Computed values

- HfZrTi2O8 (No. 3), 1 + 1 superlattice: GW (G0W0 from PBE) calculated bandgap energy 4.5 eV
- Pd3CoSeSTe2 (No. 156), 1 + 1 superlattice: DFT-r2SCAN calculated bandgap energy 0.0 eV
- InBNSb (No. 160): DFT-r2SCAN calculated bandgap energy 0.0 eV
- MoSeTe, isolated sheet: DFT-HSE06 calculated bandgap energy 1.9 eV
- Pd3CoS2Te2 (No. 156): PBEsol+SOC calculated bandgap energy 0.0 eV
- SnPbSSe (No. 6), 2 + 2 superlattice: HSE06@PBE calculated bandgap energy 0.2 eV
- SnPbSi2CGe3 (No. 25), 1 + 1 superlattice: DFT-PBEsol calculated bandgap energy 0.0 eV
- MoTe2, isolated sheet, two layers, turned 180°, Te over Mo: DFT-r2SCAN calculated bandgap energy 1.1 eV
- hcp Ag: DFT-PBE calculated bandgap energy 0.0 eV; vs measured: Ag (phase not stated): band gap = 0 eV (a metal, no gap)
- LiSc (P4/mmm), 1 + 1 superlattice: DFT (LDA) calculated bandgap energy 0.0 eV
- CdHgSSe (No. 160): DFT-HSE06 calculated bandgap energy 0.7 eV
- Na6BiP (No. 187), 3 + 3 superlattice: HSE06+D3(BJ) calculated bandgap energy 0.3 eV
- Sn2SiGeC4 (No. 115), 1 + 1 superlattice: mBJ calculated bandgap energy 2.0 eV
- BiSbSe2Te, isolated sheet, two layers, turned 180°, Se over Se: DFT-HSE06 calculated bandgap energy 1.2 eV
- Pb2CSi (P-4m2): r2SCAN+D3(BJ) calculated bandgap energy 0.0 eV
- MoWSi4 (No. 123), 1 + 1 superlattice: DFT-PBE calculated bandgap energy 0.0 eV
- SnS2, isolated sheet: PBE+D3(BJ) calculated bandgap energy 1.6 eV
- LaYRh2As2 (No. 25), 2 + 2 superlattice: DFT-r2SCAN calculated bandgap energy 0.0 eV
- Zn2TeSe (No. 156): r2SCAN+D3(BJ) calculated bandgap energy 1.0 eV; vs measured: ZnSe0.5Te0.5 (alloy, F-43m): band gap = 2.3 eV
- FeCoNi (No. 25), 1 + 1 superlattice: DFT-PBE calculated bandgap energy 0.0 eV
- CdZnSSe (No. 160): DFT-PBEsol calculated bandgap energy 0.9 eV; vs measured: Cd0.5Zn0.5S0.5Se0.5 (wurtzite, P63mc): band gap = 2.45 eV (film, 300 K, optical transmission)
- Fe2CoPt3Ni2 (Pmm2): rSCAN calculated bandgap energy 0.0 eV
- WMoSeSTe2 (No. 156), 1 + 1 superlattice: GW (G0W0 from PBE) (remark: doubtful) calculated bandgap energy 0.8 eV
- Bi2Se3, isolated sheet, two layers, turned 180°, Se over Bi: DFT (LDA) calculated bandgap energy 0.5 eV